Simulation summary

| formula | symmetry | case | method | remark | calculated lowest direct bandgap [eV] | measured |
|---|---|---|---|---|---|---|
| CdZnTe2 | R3m | - | PBE0@PBE | - | 2.030 | - |
| calcite-type AlBO3 | R-3c | - | GW (G0W0 from PBE) | - | 8.640 | - |
| rhombohedral BLiS<sub>2</sub> | R3m | at 8 GPa | GW (G0W0 from PBE) | - | 2.680 | - |
| Al2SSe2 | P3m1 | at 3 GPa | LDA | doubtful: the gap is so narrow that the bands may be crossed or inverted | 1.169 | - |
| YTaO4 | P-4m2 | - | vdW-DF | - | 2.683 | YTaO4 (C2/c): optical gap = 5.0 eV (single crystal, absorption edge from Tauc plots of polarized transmittance) |
| In2Ga3AlN6 | Pm | +0.75% biaxial strain in the (001) plane | mBJ | - | 1.527 | - |
| α-MgH2 | P42/mnm | - | RPBE | - | 4.746 | - |
| rhombohedral ordered Sn<sub>0.5</sub>Ge<sub>0.5</sub>S | R-3m | - | PBEsol+SOC | doubtful: the gap is so narrow that the bands may be crossed or inverted | 0.116 | - |
| monoclinic Al<sub>2</sub>Ba<sub>3</sub>O<sub>8</sub>Ti | Cm | - | HSE06 | - | 3.922 | - |
| Bi<sub>2</sub>PbTe<sub>4</sub> | - | two-dimensional crystal | HSE06@PBE | - | 1.524 | - |
| InGaAlN3 | P3m1 | +1.2% uniaxial strain along [0001] | PBEsol | - | 0.405 | - |
| GaAlN2 | P3m1 | +2% uniaxial strain along [11-20] | LDA (VWN) | - | 2.774 | - |